Simulation summary

Formula; Symmetry; Case; Functional; Remark; Result; expt.
cubic Na; Fm-3m, No. 225; -; DFT-PBE; -; volume 36.2 Å³/atom; Na (Im-3m): volume 39.49 Å³/atom (293 K, diffraction)
LaGa2; P6/mmm; -; DFT-PBEsol; -; "elastic constant C13 40.13 GPa; elastic constant C33 105.7 GPa; elastic constant C44 60.19 GPa; Poisson's ratio (Hill average) 0.195; longitudinal speed of sound in a polycrystal 4.728 km/s; transverse speed of sound in a polycrystal 2.910 km/s"; -
tetragonal RbLiSe; P4/nmm, No. 129; -; DFT-PBEsol; -; energy of formation -1.20 eV/atom; -
tetragonal CaZn2O3; I4/mmm, No. 139; -; AM05; -; mean electron mass 0.21 m_e; -
2H-SnS2; P-3m1, No. 164; -; PBEsol on HSE06 bands+SOC; -; "electron mobility at 300 K (mean over directions) 76.62 cm²/(V s); electron mobility at 300 K (in the basal plane) 81.47 cm²/(V s); electron mobility at 300 K (along c) 66.92 cm²/(V s); electron mobility at 300 K (in the strained plane, on average) 81.47 cm²/(V s); electron mobility at 300 K (normal to the strained plane) 66.92 cm²/(V s); hole mobility at 300 K (mean over directions) 15.79 cm²/(V s)"; electron mobility 50 cm²/(V s) (single crystal), electron mobility 18 cm²/(V s) (Hall mobility, n-type)
tetragonal LaNi2B2C; I4/mmm, No. 139; -; BLYP; -; density of states within about 0.2 eV of the Fermi level 0.397 states/eV per atom; -
Cu3AsS4; I-42m; -; DFT-PBEsol; doubtful; density of states within about 0.2 eV of the Fermi level 0.176 states/eV per atom; -
rocksalt CaS; -; -; GW (G0W0@PBE); -; calculated band gap 4.06 eV; band gap 4.43 eV
tetragonal TiSi3C4; P-4m2, No. 115; (001) biaxial strain, ε = +2%; DFT (r2SCAN); doubtful; hole mass (harmonic mean over directions) 0.667 m_e; -
2H-SiC; P63mc; +3% biaxial strain in the (0001) plane; GFN1-xTB (tight binding); -; "energy relative to the unstrained cell 29.40 meV/atom; mean in-plane stress, positive in tension 13.18 GPa"; -
NaCl; -; -; DFT-PBEsol; -; volume 22.1 Å³/atom; volume 22.43 Å³/atom (298 K, diffraction)
In2NAs; R3m; -; DFT (r2SCAN); -; "density of states within about 0.2 eV of the Fermi level 0.162 states/eV per atom; mean Fermi velocity 3.751 10⁵ m/s; Drude plasma energy (mean over directions) 1.871 eV; Drude plasma energy (in the basal plane) 2.077 eV; Drude plasma energy (along c) 1.370 eV; resistivity times mean free path, ρλ (mean over directions) 61.20 10⁻¹⁶ Ω m²"; -